[r²SCAN] WC-type TaN (remark: without LO-TO splitting): highest phonon wavenumber at q = 0 (without LO–TO splitting) = 548 cm-1
[PBE] HfFeSb in Pmc21: lattice parameter along the a axis = 4.299 Å, b lattice parameter = 7.368 Å, c-axis lattice parameter = 6.782 Å
[mBJ] magnesium zinc sulfide (MgZn5S6) in P3m1: calculated E_gap = 3.70 eV
[HSE06] chromium nitride (CrN) in I4/mmm: maximum local spin moment = 2.342 Bohr magnetons; vs expt.: CrN (phase not stated): ordered moment 2.36 μB (for Cr, 4.2 K, low-temperature distorted phase, neutron diffraction)
[PBEsol] TaPV2O10 in P4: effective mass of electrons = 5.71 mₑ
[PBEsol] MnCoF2Cl2 in Cmmm: average volume per atom = 15.3 Å3/atom
[PBE] rock-salt EuS in Fm-3m, -1.6% uniaxial strain along [111] (remark: doubtful): density of states N(E) averaged over approximately EF ± 0.2 eV = 0.729 states/eV per atom, spin polarization near the Fermi level = 82.75 %
[r²SCAN] Na3Cl2Br in P-6m2, +3% biaxial strain in the (0001) plane: calculated minimum direct energy gap = 4.709 eV
[SCAN] hafnium vanadium oxide (HfVO4) in R-3m: net spin moment = 0.17 μB/atom
[PBEsol] WSMoO9 in P2/m: ΔHf = -1.45 eV atom⁻¹
[PBEsol] CaCu5-type LaNi5 in P6/mmm: lattice parameter along the a axis = 4.922 Å, c-axis lattice parameter = 3.921 Å, ρ_calc = 8.727 g/cc, average nearest-neighbour interatomic distance = 2.491 Å; vs expt.: a = 5.017, c = 3.977 Å (CaCu5 type, 298 K), density 8.3 g/cm³ (CaCu5 type, X-ray density from lattice constants)
[r²SCAN] hafnium titanium vanadium sulfide (HfTi2VS8) in Pmmm, under biaxial strain of +2% in the (100) plane: maximum local spin moment = 1.254 Bohr magnetons
[MACE-MPA-0 (machine-learned potential)] NbCu in P-6m2: ΔHf = 0.31 eV atom⁻¹
[optB88-vdW] titanium selenide (TiSe2) in P-3m1, at the lattice parameters of HfSe2 (remark: doubtful): density of states N(E) averaged over approximately EF ± 0.2 eV = 0.225 states/eV per atom
[SevenNet-0 (machine-learned potential)] MgZn3O4 in Cm, Cm order with 46% unlike pairs: relative energy taking the Cm atomic ordering with 42% unlike-species pairs as zero = 1.559 meV/atom
[PBEsol] WMo7 in P2/m, +2.4% shear strain between [001] and [010]: calculated E_gap = 0.00 eV
[PET-OMat-S (machine-learned potential)] MgVPCl in P4/mmm: ΔHf = -0.51 eV atom⁻¹
[MACE-MPA-0 (machine-learned potential)] TaSbO5 in I4mm: average volume per atom = 19.0 Å3/atom
[PBE] Y2ZrSiO7 in Cm: effective mass of electrons = 0.51 mₑ
[PBEsol] intermetallic VFe2Al in Fm-3m (remark: doubtful): density of states N(E) averaged over approximately EF ± 0.2 eV = 0.094 states/eV per atom
[PBE+D3(BJ)] MoSeTe in P-6m2, ε_biax = -2.25% in the (0001) plane, all other strains zero (remark: doubtful): strain energy Es = 14.73 meV/atom
[LDA] ordered Hf0.25Ti0.75O2 in C2/m: average volume per atom = 10.6 Å3/atom
[PBE] potassium scandium hafnium oxide (KScHf2O6) in C2/m: ΔHf = -3.11 eV atom⁻¹
[PBEsol] gallium scandium oxide (GaScO3) in C2/m, at the lattice parameters of GaAlO3 (remark: doubtful): direction-averaged hole mass mh (harmonic mean) = 0.992 mₑ
[PBE+D3(BJ)] AgO4I in I-42m: lattice parameter along the a axis = 5.211 Å, ρ_calc = 5.138 g/cc; vs expt.: AgO4I (I41/a): density 5.57 g/cm³
[PBEsol] intermetallic Ca2Sn in P6_3/mmc, at the lattice parameters of Ca2Ge: density of states N(E) averaged over approximately EF ± 0.2 eV = 0.089 states/eV per atom
[PET-OMat-S (machine-learned potential)] zincblende CdSe in F-43m, +1.5% axial strain in the [001] direction: average volume per atom = 30.0 Å3/atom; vs expt.: unstrained CdSe (P63mc): volume 28.05 Å³/atom (diffraction)
[LDA] ordered YTa0.5Nb0.5O4 in P2, under 12 GPa: direction-averaged hole mass mh (harmonic mean) = 1.843 mₑ
[rev-vdW-DF2] 4H-SiC, relaxed from P63mc polymorph 2: ΔHf = -0.29 eV atom⁻¹; vs expt.: formation enthalpy -66.6 kJ/mol (4H)
[PBEsol] ordered LiTa0.5Nb0.5O3 in C2, uniaxially strained by +1% along [001], zero transverse strain: average nearest-neighbour interatomic distance = 1.978 Å, minimum first-shell coordination distance d_min of O = 1.951 Å, longest O bond length in the first coordination shell = 2.107 Å
[SevenNet-0 (machine-learned potential)] intermetallic CoAlNi in P3m1 (remark: without LO-TO splitting): highest phonon wavenumber at q = 0 (without LO–TO splitting) = 390 cm-1
[PBE] cobalt nickel fluoride (CoNiF4) in Cmmm: ΔHf = -1.69 eV atom⁻¹